Calculated properties

When hexagonal Ni3Pd3GeSi2 in #174 is calculated with WC (remark: doubtful: it includes the strain energy of another functional's geometry), the formation energy is -0.60 eV per atom.
When tetragonal TaCrN2 in #123 (FM spin arrangement) is calculated with DFT-LDA, the formation energy is -1.29 eV per atom.
When tetragonal Zr2SrBaO6 in #123 (-2.4% (110) biaxial strain) is calculated with DFT (PBE), the hole mass (harmonic mean over directions) is 1.253 m_e and the mean in-plane stress, positive in tension is -7.926 GPa.
When orthorhombic TiZr3S8 in #25 is calculated with PBE+U, the calculated smallest direct gap is 0.758 eV.
We ran PET-OMAD-S (machine-learned potential) on tetragonal CrWO6 in #127 and found that its volume is 12.2 Å³ per atom.
We ran DFT (PBEsol) on a sheet of MgGeI4 (remark: without LO-TO splitting) and found that its highest zone-center phonon is 248 cm⁻¹.
We ran DFT (PBEsol) on Sr2SbNbO6 in I4/m and found that its electron effective mass is 0.47 electron masses.
We ran DFT (PBEsol) on cubic barium zirconate (relaxed from orthorhombic Amm2) and found that its calculated band gap is 3.11 eV. As measured, it has a band gap of 5.1 eV (powder, UV-vis diffuse reflectance).
We ran DFT (PBE) on rhombohedral Sn7MgO8 in #160 and found that its formation energy is -1.13 eV per atom.
We ran B3LYP on tetragonal Mg4CdO5 in #119 ((001) plane strained biaxially by +1.6%, remaining dimensions unchanged) and found that its calculated band gap is 3.67 eV.
We ran DFT (PBE) on antifluorite sodium oxide (under uniaxial strain of -2.4% in the [111] direction) and found that its lowest optical phonon at the zone centre (negative if imaginary) is 233.6 cm⁻¹, its mean electronic relative permittivity is 3.229 and its long-wavelength refractive index (mean over directions) is 1.797.
We ran revPBE on rhombohedral FeBiS3 in #160 (under 4 GPa) and found that its density of states within about 0.2 eV of the Fermi level is 0.568 states/eV per atom, its spin polarisation near the Fermi level is -43.31 % and its largest spin moment on one atom is 1.837 μB.